First-principles data

| crystal | space group | case | theory | calculated electronic band gap [eV] | experiment |
|---|---|---|---|---|---|
| AlLaS3 | I-4m2 | in the LaAlSe3 lattice | r²SCAN | 0.74 | - |
| Cd4S2SeTe | Cm | - | vdW-DF-cx | 0.33 | - |
| ClInPTa | - | two-dimensional (2D) nanosheet | HSEsol | 0.00 | - |
| CoIn8Y2 | P4/mmm | - | r2SCAN+rVV10 | 0.00 | band gap 0 eV (a metal, no gap) |
| Ge2SSe3 | C2 | - | HSE06+D3(BJ) | 2.43 | - |
| ZnSiO3 | R32 | -3% uniaxial strain along [0001] | HSE06@PBE | 5.36 | - |
| beta-Ge3N4 | - | - | r²SCAN | 2.71 | - |
| GaN2Y | I41/amd | in the YInN2 lattice | HSE06@PBE | 1.51 | - |
| PTe2TiZr | - | two-dimensional (2D) nanosheet | GGA-PBE | 0.00 | - |
| NaBr2F | P4/mmm | at 0.5 GPa | PBEsol0 | 2.15 | - |
| Al2PSb | R3m | - | HSE | 0.95 | - |
| CSn | P3m1 | at 4.5 GPa | PBE0@PBE | 2.21 | - |
| BiNbC2 | P63mc | at 0.5 GPa | HSE06+D3(BJ)-ATM | 0.62 | - |
| O3PbSn | Pm-3m | in the PbTiO3 lattice | BLYP | 2.54 | unstrained O3PbSn (Fd-3m): band gap 2.8 eV (powder, UV-vis diffuse reflectance) |
| zinc-blende NNb | - | - | LDA | 0.00 | NNb (phase not stated): band gap 0 eV (a metal, no gap) |
| CHfMoN | P4/mmm | - | MS2 | 0.00 | - |
| Ag3Li4NbO8 | C2/m | - | HSE | 0.00 | - |
| Cd2SeTe | P-4m2 | - | GGA-PBE | 0.37 | - |
| O6PbSrTiZr | Pmm2 | - | rSCAN | 2.71 | - |
| KNbO3 | Pm-3m | +2.25% (001) biaxial strain | GGA-PBE | 1.47 | - |
| ilmenite O3SnZn | - | +0.5% (0001) biaxial strain | WC | 1.36 | unstrained O3SnZn (R-3): optical gap 3.7 eV (at an unstated temperature, by optical absorption) |
| LuO7ScSi2 | C2 | - | LAK | 5.37 | - |
| MoS3Se3W2 | Cm | -1.5% (001) biaxial strain | GFN1-xTB (tight binding) | 1.41 | - |
| LaNaPd10 | P6/mmm | - | optB88-vdW | 0.00 | - |